Relaxed structures from a DFT study of Be on Y's site in Y3Al5O12 (Ia-3d)

They can include metastable forms and reference structures, such as a clean host or a free molecule. Learned potentials proposed many of the starting structures, and made any amorphous part.

A periodic cell (Al20BeO48Y11, net moment 1 μB), relaxed in DD-RSH-CAM:
80
Lattice="6.0052 6.0052 -6.0052 6.0052 6.0052 6.0052 6.0052 -6.0052 -6.0052" pbc="T T T"
O 11.535 0.694 -10.416
Al 10.606 0.062 -9.114
O 9.405 1.211 -8.467
O 13.141 2.236 -8.53
Al 11.944 3.056 -7.497
O 8.444 3.332 -7.274
O 7.797 -0.386 -6.629
O 6.611 -4.191 -6.463
O 12.613 4.228 -6.394
O 11.397 1.831 -6.349
Y 9.002 1.486 -6.055
Al 9.012 4.492 -6.068
Al 8.989 -1.538 -6.033
Al 11.96 0.006 -5.964
Y 15.05 4.512 -6.037
O 6.593 1.778 -5.706
O 7.796 5.632 -5.675
O 10.217 -0.392 -5.488
O 13.847 6.356 -5.441
O 8.373 -2.657 -4.801
O 14.451 2.667 -4.825
O 9.578 3.354 -4.84
Y 6 -3.103 -4.553
Al 6.024 2.986 -4.548
Y 12.007 3.042 -4.525
O 6.355 -0.584 -4.259
O 11.671 5.428 -4.25
O 12.371 0.589 -4.24
O 9.418 7.261 -3.661
O 8.686 1.127 -3.645
O 15.458 4.799 -3.58
O 4.806 2.401 -3.402
O 7.249 3.396 -3.398
O 13.227 8.421 -3.417
Al 7.509 -0.046 -3.057
Al 8.964 2.897 -3.091
Al 10.542 6.112 -3.096
Y 10.51 -0.063 -3.03
Y 4.512 0.007 -3.03
Al 3.038 3.006 -3.018
Y 13.565 5.989 -3.032
Al 9.044 8.956 -3.043
O 4.802 -2.397 -2.691
O 10.785 2.484 -2.688
O 13.239 3.613 -2.68
O 8.612 -1.284 -2.462
O 2.648 1.209 -2.463
O 9.503 4.751 -2.421
Be 7.053 6.757 -1.985
O 5.841 5.739 -1.877
O 6.405 0.583 -1.836
O 11.666 6.59 -1.841
Y 6.075 2.959 -1.573
Al 12.015 3.029 -1.549
Y 12.04 9.02 -1.543
O 9.631 8.647 -1.252
O 8.446 2.649 -1.238
O 3.625 3.358 -1.227
O 10.205 0.35 -0.716
O 4.255 -0.384 -0.627
O 7.803 6.467 -0.64
O 11.383 4.211 -0.408
Al 6.032 0.008 -0.037
Y 2.976 1.451 0.017
Al 9.042 1.492 -0.048
Y 8.973 4.5 0.038
Al 12.007 5.991 -0.04
Al 9.06 7.548 -0.015
O 5.477 1.788 0.311
O 6.59 4.242 0.299
O 11.42 10.202 0.326
O 10.202 6.357 0.553
O 9.576 2.657 1.168
Al 6.02 3.005 1.446
O 8.639 4.798 2.37
O 4.809 3.601 2.579
Al 9.011 2.988 2.963
Al 7.509 6.009 2.985
O 6.346 5.38 4.135
Al 6.041 6.001 5.968

A periodic cell (Al20BeO48Y11, charge -1), relaxed in DD-RSH-CAM:
80
Lattice="6.0052 6.0052 -6.0052 6.0052 6.0052 6.0052 6.0052 -6.0052 -6.0052" pbc="T T T"
O 11.841 0.25 -10.153
Al 10.589 -0.073 -8.933
O 13.226 2.621 -8.625
O 9.436 1.196 -8.464
Al 12.01 3.019 -7.48
O 8.438 3.326 -7.212
O 7.823 -0.352 -6.609
O 6.578 -4.242 -6.305
O 11.408 1.805 -6.35
O 12.583 4.218 -6.316
Al 9.023 -1.497 -6
Al 6.009 -0.009 -6.007
Y 9.031 1.483 -5.999
Al 9.048 4.455 -6.022
Y 14.995 4.499 -6.011
Al 12.003 6.013 -5.982
O 6.6 1.774 -5.64
O 7.78 5.518 -5.41
O 13.802 6.372 -5.405
O 10.189 -0.354 -5.334
O 8.41 -2.606 -4.789
O 14.44 2.667 -4.768
O 9.618 3.353 -4.78
Al 5.938 2.955 -4.539
Y 12.018 2.991 -4.473
Y 6.08 -2.951 -4.447
O 6.389 -0.584 -4.198
O 12.34 0.61 -4.17
O 11.636 5.434 -4.19
Be 7.074 5.268 -4.035
O 9.441 7.28 -3.661
O 8.607 1.266 -3.568
O 7.135 3.775 -3.504
O 15.39 4.778 -3.549
O 13.227 8.386 -3.355
O 4.806 2.395 -3.339
Al 3.024 -3.014 -3.015
Y 4.495 -0.001 -2.987
Al 7.51 0.011 -2.972
Y 10.498 0.002 -3.011
Al 2.995 2.992 -2.969
Al 9.059 3.045 -2.974
Al 10.426 6.011 -2.992
Y 13.516 6.003 -2.997
Al 8.988 8.958 -2.981
O 4.787 -2.399 -2.621
O 10.813 2.375 -2.596
O 13.216 3.574 -2.609
O 8.68 -1.159 -2.371
O 2.631 1.2 -2.42
O 9.448 4.723 -2.357
O 6.353 0.557 -1.775
O 11.634 6.588 -1.788
O 5.521 5.311 -1.625
Al 12.017 2.985 -1.462
Y 5.99 3.098 -1.481
Y 11.982 8.951 -1.516
O 8.366 2.635 -1.229
O 3.568 3.318 -1.169
O 9.59 8.627 -1.19
O 4.194 -0.362 -0.566
O 10.21 0.379 -0.535
O 7.788 6.369 -0.365
O 11.475 4.209 -0.329
Al 11.963 -0.01 -0.063
Y 8.987 4.547 -0.072
Al 8.984 1.524 0.008
Al 6.035 6.003 0.01
Al 9.004 7.506 0.039
Y 3.019 1.495 0.12
O 5.429 1.807 0.346
O 11.381 10.166 0.309
O 6.61 4.193 0.423
O 10.248 6.379 0.607
O 9.616 2.646 1.199
Al 6.002 2.983 1.524
O 8.64 4.785 2.445
O 4.807 3.601 2.663
Al 7.501 6.002 2.996
O 6.363 5.422 4.219

A periodic cell (Al20BeO48Y11, net moment 1 μB), relaxed in DD-RSH-CAM:
80
Lattice="6.0052 6.0052 -6.0052 6.0052 6.0052 6.0052 6.0052 -6.0052 -6.0052" pbc="T T T"
O 11.84 0.26 -10.162
Al 9.003 -2.997 -8.991
Al 10.599 -0.067 -8.932
O 13.244 2.605 -8.639
O 9.443 1.197 -8.46
Al 12.019 3.012 -7.488
O 8.438 3.333 -7.213
O 7.832 -0.355 -6.595
O 11.411 1.802 -6.356
O 6.58 -4.248 -6.328
O 12.589 4.22 -6.33
Al 9.032 -1.498 -5.985
Al 6.022 -0.015 -5.994
Y 9.036 1.488 -6.004
Al 9.05 4.457 -6.017
Y 14.998 4.511 -5.979
Al 12 6.012 -5.992
O 6.596 1.771 -5.644
O 7.795 5.538 -5.392
O 13.793 6.384 -5.406
O 10.195 -0.356 -5.314
O 8.437 -2.654 -4.794
O 14.442 2.665 -4.761
O 9.62 3.36 -4.777
Y 6.065 -2.961 -4.461
Al 5.929 2.942 -4.538
Y 12.033 2.985 -4.488
O 6.395 -0.589 -4.195
O 12.341 0.618 -4.162
O 11.653 5.415 -4.19
Be 7.045 5.245 -4.052
O 8.602 1.283 -3.567
O 15.4 4.786 -3.567
O 9.485 7.246 -3.623
O 7.127 3.766 -3.507
O 4.796 2.392 -3.337
O 13.229 8.39 -3.35
Al 3.029 -3.013 -3.013
Y 4.502 -0.01 -3.002
Al 7.501 0.039 -2.975
Y 10.501 0.056 -3.002
Al 9.036 3.05 -2.984
Y 13.553 6.013 -2.997
Al 8.955 -2.901 -2.94
Al 10.529 5.896 -2.936
O 4.797 -2.404 -2.628
O 10.805 2.394 -2.603
O 13.22 3.579 -2.614
O 8.679 -1.133 -2.387
O 2.624 1.197 -2.394
O 9.41 4.744 -2.369
O 6.348 0.58 -1.774
O 11.657 6.577 -1.78
O 5.522 5.308 -1.624
Al 12.017 2.993 -1.472
Y 5.992 3.101 -1.478
Y 12.001 8.963 -1.509
O 8.361 2.647 -1.228
O 3.564 3.339 -1.189
O 9.569 8.649 -1.19
O 4.189 -0.358 -0.577
O 10.207 0.386 -0.543
O 7.783 6.371 -0.362
O 11.472 4.21 -0.337
Al 11.949 -0.013 -0.068
Y 2.957 1.498 -0.062
Al 8.979 1.531 0.004
Y 8.97 4.549 -0.044
Al 6.03 6.003 0.009
Al 9.001 7.509 0.036
O 11.389 10.17 0.316
O 5.372 1.788 0.382
O 6.601 4.186 0.431
O 10.25 6.382 0.6
O 9.618 2.644 1.2
Al 6.003 2.97 1.523
O 8.646 4.789 2.436
O 4.771 3.511 2.661
Al 7.499 5.993 2.994
O 6.354 5.41 4.212

A periodic cell (Al20BeO48Y11, charge +3), relaxed in DD-RSH-CAM with forces of up to 0.20 eV/Å left:
80
Lattice="6.0052 6.0052 -6.0052 6.0052 6.0052 6.0052 6.0052 -6.0052 -6.0052" pbc="T T T"
O 11.921 0.568 -10.133
Al 9.002 -2.966 -8.963
Al 10.642 -0.069 -8.972
Al 9.06 2.938 -9.002
O 13.168 2.324 -8.66
O 9.457 1.172 -8.434
Al 11.991 2.946 -7.496
O 8.502 3.335 -7.213
O 7.786 -0.41 -6.641
O 11.464 1.714 -6.378
O 12.569 4.166 -6.361
O 6.608 -4.245 -6.31
Y 9.049 1.401 -6.087
Al 8.993 -1.519 -5.986
Al 9.233 4.32 -5.978
Y 14.946 4.514 -6.033
Al 12.004 5.998 -5.997
Al 17.852 6.019 -5.963
O 6.65 1.759 -5.746
O 10.209 -0.41 -5.367
O 13.765 6.402 -5.441
O 8.014 5.26 -5.012
Al 5.294 2.447 -4.891
O 8.377 -2.628 -4.778
O 14.458 2.667 -4.774
O 9.72 3.145 -4.795
Y 5.984 -2.905 -4.511
Y 12.105 2.897 -4.499
O 11.58 5.441 -4.251
O 6.324 -0.575 -4.229
O 12.367 0.54 -4.154
O 15.412 4.803 -3.576
O 7.89 5.044 -3.615
O 9.09 7.21 -3.615
O 8.628 1.189 -3.545
O 4.834 2.415 -3.251
Be 7.389 6.902 -3.285
O 13.254 8.382 -3.347
Al 10.409 6.123 -3.144
Al 8.981 -2.982 -2.99
Y 10.514 -0.114 -3.047
Al 7.469 -0.018 -3
Al 9.248 2.771 -3.006
O 9.102 4.742 -2.98
Y 13.52 5.985 -3.03
Y 4.503 -0.023 -2.894
O 4.809 -2.418 -2.632
O 10.894 2.374 -2.586
O 13.237 3.6 -2.62
O 8.606 -1.229 -2.429
O 2.642 1.215 -2.371
O 11.512 6.533 -1.85
O 6.366 0.571 -1.761
O 5.628 5.264 -1.709
Al 12.066 3.01 -1.458
Y 12.148 9.085 -1.517
Y 5.922 3.046 -1.429
O 8.449 2.738 -1.308
O 3.572 3.333 -1.166
O 9.495 8.653 -1.247
O 4.171 -0.368 -0.579
O 10.183 0.374 -0.551
O 7.838 6.299 -0.45
O 11.335 4.246 -0.389
Al 12.034 6.001 -0.086
Y 2.982 1.526 -0.009
Al 8.963 1.531 -0.033
Al 6.035 5.95 -0.029
Al 8.923 7.547 -0.042
Y 8.896 4.507 0.154
O 5.347 1.795 0.388
O 6.634 4.151 0.428
O 11.271 10.081 0.361
O 10.366 6.792 0.671
O 9.593 2.621 1.199
Al 6.015 2.951 1.536
O 8.667 4.802 2.421
O 4.81 3.553 2.676
Al 7.521 6.007 3.055
O 6.433 5.409 4.352

A periodic cell (Al20BeO48Y11, charge +1, net moment 2 μB), relaxed in HSE06:
80
Lattice="6.0052 6.0052 -6.0052 6.0052 6.0052 6.0052 6.0052 -6.0052 -6.0052" pbc="T T T"
O 11.57 0.684 -10.394
Al 10.606 0.047 -9.1
O 13.156 2.218 -8.545
O 9.414 1.209 -8.449
Al 11.958 3.042 -7.501
O 8.442 3.329 -7.275
O 7.793 -0.379 -6.644
O 6.622 -4.211 -6.452
O 12.617 4.232 -6.398
O 11.399 1.819 -6.348
Y 9.002 1.47 -6.053
Al 9.109 4.434 -6.1
Y 15.011 4.501 -6.054
Al 8.99 -1.519 -6.03
Al 11.974 0.004 -5.958
O 6.606 1.788 -5.702
O 7.73 5.547 -5.713
O 10.224 -0.39 -5.453
O 13.83 6.364 -5.427
O 8.375 -2.66 -4.812
O 14.432 2.659 -4.823
O 9.619 3.357 -4.832
Y 6.011 -3.083 -4.55
Al 6.018 3.013 -4.559
Y 12.024 3.037 -4.515
O 6.369 -0.61 -4.265
O 11.661 5.416 -4.259
O 12.373 0.593 -4.213
O 8.686 1.14 -3.652
O 9.358 7.203 -3.715
O 15.45 4.803 -3.605
O 4.813 2.409 -3.405
O 7.263 3.477 -3.432
O 13.233 8.411 -3.418
Y 4.53 0.021 -3.054
Al 7.51 -0.041 -3.052
Al 8.972 2.921 -3.078
Al 10.521 6.085 -3.097
Y 10.501 -0.05 -3.041
Al 3.042 3.024 -3.027
Y 13.555 6.002 -3.035
Al 9.024 8.941 -3.045
O 4.81 -2.384 -2.685
O 10.785 2.456 -2.677
O 13.248 3.625 -2.669
O 8.611 -1.288 -2.451
O 2.668 1.228 -2.429
O 9.5 4.739 -2.396
Be 7.071 6.725 -2.005
O 5.853 5.691 -1.875
O 6.4 0.602 -1.835
O 11.645 6.608 -1.843
Y 6.086 3.005 -1.583
Al 12.021 3.025 -1.545
Y 12.027 8.985 -1.543
O 9.633 8.625 -1.267
O 8.417 2.654 -1.245
O 3.65 3.38 -1.227
O 10.182 0.362 -0.731
O 4.236 -0.36 -0.635
O 7.809 6.453 -0.644
O 11.375 4.213 -0.411
Al 6.037 0.022 -0.036
Al 11.896 0.033 -0.045
Y 3.027 1.517 -0.036
Al 9.012 1.504 -0.046
Y 8.982 4.506 0.025
Al 12.008 5.997 -0.042
Al 9.064 7.539 -0.012
O 5.434 1.802 0.302
O 6.606 4.246 0.309
O 11.374 10.219 0.31
O 10.216 6.359 0.576
O 9.597 2.653 1.165
Al 6.022 3.006 1.446
O 8.649 4.804 2.367
O 4.804 3.605 2.587
Al 9.02 2.987 2.954
Al 7.536 6.026 2.99
O 6.42 5.396 4.215

A periodic cell (Al20BeO48Y11, charge -1), relaxed in HSE06 with forces of up to 0.21 eV/Å left:
80
Lattice="6.0052 6.0052 -6.0052 6.0052 6.0052 6.0052 6.0052 -6.0052 -6.0052" pbc="T T T"
O 11.537 0.709 -10.378
Al 10.59 0.066 -9.085
O 13.159 2.226 -8.519
O 9.392 1.224 -8.439
Al 11.953 3.045 -7.477
O 8.42 3.342 -7.247
O 7.794 -0.369 -6.621
O 6.624 -4.195 -6.43
O 12.622 4.229 -6.373
O 11.378 1.832 -6.327
Al 8.985 -1.521 -6.011
Y 8.991 1.504 -6.007
Al 9.005 4.504 -6.042
Y 15.033 4.521 -6.012
Al 11.975 0.016 -5.947
O 6.594 1.785 -5.693
O 7.788 5.638 -5.613
O 10.217 -0.379 -5.457
O 13.823 6.361 -5.387
O 8.351 -2.632 -4.777
O 14.422 2.676 -4.793
O 9.607 3.381 -4.814
Y 5.995 -3.085 -4.527
Al 6.005 2.989 -4.533
Y 11.985 3.052 -4.491
O 6.358 -0.576 -4.232
O 12.372 0.607 -4.216
O 11.624 5.412 -4.219
O 9.428 7.281 -3.658
O 8.677 1.169 -3.642
O 15.44 4.806 -3.568
O 4.78 2.39 -3.391
O 7.219 3.412 -3.389
O 13.217 8.416 -3.398
Y 4.498 0.007 -3.015
Al 7.509 -0.008 -3.03
Y 10.498 -0.004 -2.999
Al 3.021 3.017 -2.99
Al 8.986 3.052 -3.02
Al 10.415 5.998 -3.012
Y 13.511 6.01 -3.007
Al 9.042 8.963 -3.026
O 4.806 -2.386 -2.665
O 10.806 2.397 -2.657
O 13.229 3.637 -2.648
O 8.604 -1.265 -2.421
O 2.634 1.226 -2.423
O 9.425 4.736 -2.328
Be 7.107 6.7 -2.023
O 5.847 5.705 -1.866
O 6.389 0.597 -1.804
O 11.627 6.592 -1.813
Y 6.066 2.981 -1.561
Al 12.006 3.023 -1.522
Y 12.014 9.014 -1.533
O 8.395 2.607 -1.216
O 3.633 3.375 -1.205
O 9.629 8.655 -1.224
O 10.196 0.358 -0.675
O 4.245 -0.376 -0.623
O 7.786 6.487 -0.604
O 11.419 4.203 -0.349
Y 9.019 4.51 -0.103
Al 0.028 0.003 -0.006
Al 6.009 0.012 0
Al 9.02 1.497 -0.005
Al 12.003 5.998 -0.024
Al 9.052 7.555 0.021
Y 2.981 1.458 0.066
O 5.448 1.797 0.33
O 6.596 4.249 0.312
O 11.391 10.21 0.345
O 10.208 6.37 0.586
O 9.584 2.681 1.177
Al 6.009 3.018 1.463
O 8.635 4.806 2.402
O 4.8 3.636 2.597
Al 9.002 3.012 2.97
Al 7.502 6.011 3.013
O 6.337 5.381 4.174

A periodic cell (Al20BeO48Y11, charge +2, atomic moments summing to 0.9 μB), relaxed in r2SCAN with forces of up to 0.28 eV/Å left:
80
Lattice="6.0052 6.0052 -6.0052 6.0052 6.0052 6.0052 6.0052 -6.0052 -6.0052" pbc="T T T"
O 11.931 0.57 -10.106
Al 9.01 -2.973 -8.96
Al 10.645 -0.045 -9.005
Al 9.058 2.947 -9.02
Al 14.984 2.992 -9.013
O 13.198 2.276 -8.633
O 9.465 1.179 -8.435
Al 11.999 2.947 -7.503
O 8.468 3.321 -7.261
O 7.796 -0.409 -6.648
O 6.59 -4.204 -6.36
O 11.406 1.752 -6.355
O 12.616 4.173 -6.378
Al 9.004 -1.529 -5.992
Y 9.032 1.458 -6.045
Al 9.017 4.447 -6.018
Y 14.997 4.521 -6.035
Al 6.029 5.956 -5.971
Al 12.002 5.974 -6.009
O 6.691 1.748 -5.715
O 7.772 5.563 -5.583
O 10.22 -0.407 -5.373
O 13.779 6.38 -5.418
Al 5.33 2.445 -4.875
O 8.364 -2.644 -4.78
O 14.449 2.671 -4.766
O 9.54 3.33 -4.736
Y 6.001 -2.966 -4.518
Y 12.063 2.97 -4.51
O 6.341 -0.597 -4.246
O 12.36 0.591 -4.19
O 11.58 5.389 -4.221
O 8.616 1.206 -3.584
O 15.438 4.796 -3.599
O 9.116 7.148 -3.638
O 13.266 8.366 -3.382
Be 7.445 6.753 -3.264
O 4.845 2.4 -3.241
Al 10.429 6.108 -3.098
Y 10.521 -0.094 -3.023
Al 7.481 -0.026 -3.014
Al 9.192 2.815 -2.991
Y 13.547 5.992 -3.025
Y 4.509 -0.043 -2.892
O 7.825 5.009 -2.898
O 4.82 -2.41 -2.646
O 10.859 2.382 -2.615
O 13.238 3.623 -2.63
O 9.177 4.761 -2.547
O 8.617 -1.238 -2.43
O 2.63 1.208 -2.399
O 6.39 0.585 -1.772
O 11.561 6.588 -1.841
O 5.63 5.282 -1.702
Al 12.04 3.031 -1.482
Y 12.111 9.047 -1.542
Y 5.984 3.004 -1.447
O 8.41 2.666 -1.285
O 9.543 8.631 -1.258
O 3.602 3.348 -1.191
O 4.229 -0.412 -0.602
O 10.251 0.355 -0.549
O 11.31 4.271 -0.411
O 7.815 6.322 -0.429
Al 12.049 5.993 -0.071
Y 2.947 1.463 -0.025
Al 9.003 1.494 -0.025
Al 6.029 5.972 0.021
Al 8.928 7.55 -0.032
Y 8.934 4.507 0.087
O 5.367 1.76 0.375
O 6.632 4.164 0.423
O 11.29 10.056 0.369
O 10.374 6.772 0.677
O 9.625 2.611 1.191
Al 6.012 2.939 1.513
O 8.67 4.789 2.372
O 4.782 3.516 2.634
Al 7.511 5.994 3.002
O 6.356 5.35 4.199

A periodic cell (Al20BeO48Y11, charge +1, net moment 2 μB), relaxed in DD-RSH-CAM:
80
Lattice="6.0052 6.0052 -6.0052 6.0052 6.0052 6.0052 6.0052 -6.0052 -6.0052" pbc="T T T"
O 11.837 0.266 -10.167
Al 9.007 -2.995 -8.985
Al 9.038 2.98 -9.012
Al 10.593 -0.062 -8.939
O 13.258 2.573 -8.607
O 9.435 1.196 -8.454
Al 12.011 2.999 -7.479
O 8.436 3.336 -7.209
O 7.82 -0.363 -6.597
O 6.585 -4.251 -6.33
O 11.382 1.789 -6.345
O 12.587 4.211 -6.326
Al 9.003 -1.51 -5.986
Al 6.033 -0.025 -5.997
Al 11.87 -0.04 -5.972
Y 8.997 1.498 -5.982
Al 9.053 4.463 -6.014
Y 14.996 4.533 -5.981
Al 11.998 6.012 -5.988
O 6.586 1.769 -5.644
O 7.794 5.541 -5.396
O 13.793 6.376 -5.405
O 10.164 -0.365 -5.307
O 8.426 -2.661 -4.787
O 14.457 2.664 -4.764
O 9.614 3.374 -4.765
Al 5.936 2.952 -4.539
Y 12.019 3.008 -4.487
Y 6.089 -2.987 -4.446
O 6.391 -0.59 -4.195
O 12.396 0.588 -4.231
O 11.646 5.406 -4.186
Be 7.04 5.248 -4.061
O 8.602 1.285 -3.566
O 15.403 4.785 -3.571
O 9.497 7.247 -3.619
O 7.127 3.774 -3.503
O 13.236 8.396 -3.362
O 4.798 2.386 -3.346
Y 4.517 -0.027 -2.972
Al 7.5 0.041 -2.978
Y 10.498 0.054 -2.99
Al 9.034 3.056 -2.981
Y 13.551 6.005 -3
Al 8.962 -2.899 -2.949
Al 10.528 5.892 -2.927
O 4.802 -2.422 -2.631
O 10.809 2.395 -2.609
O 13.222 3.573 -2.615
O 8.682 -1.133 -2.39
O 2.632 1.192 -2.403
O 9.381 4.77 -2.319
O 6.356 0.583 -1.769
O 11.658 6.572 -1.774
O 5.533 5.326 -1.626
Al 12.022 2.987 -1.471
Y 5.998 3.088 -1.481
Y 12.016 8.974 -1.521
O 8.376 2.65 -1.218
O 3.565 3.343 -1.19
O 9.597 8.655 -1.2
O 4.195 -0.358 -0.583
O 10.211 0.383 -0.559
O 11.454 4.196 -0.327
O 7.74 6.462 -0.331
Al 11.956 -0.009 -0.075
Y 2.962 1.492 -0.062
Al 8.98 1.513 0.002
Y 9.044 4.467 -0.002
Al 9.123 7.583 0.069
O 11.393 10.175 0.311
O 5.38 1.793 0.378
O 6.601 4.211 0.418
O 10.233 6.357 0.592
O 9.628 2.629 1.194
Al 6.007 2.98 1.516
O 8.662 4.779 2.414
O 4.773 3.528 2.653
Al 7.516 5.981 2.986
O 6.356 5.422 4.193
